First-principles data

According to SOGGA, orthorhombic Pb2Sn4MgCdTe8 [Fmmm] has a volume of 30 Å3/atom.

According to rev-vdW-DF2, PdGa2F8 [C2/m] (at 4 GPa) has a volume of 11 Å3/atom.

At the MACE-MPA-0 (machine-learned potential) level, A15 Cr3Os shows a volume of 12 Å3/atom. As measured, it has a volume of 12.85 Å³/atom (diffraction).

At the r2SCAN level, monoclinic Pt10NiPd [Cm] (remark: doubtful) shows a volume of 15 Å3/atom.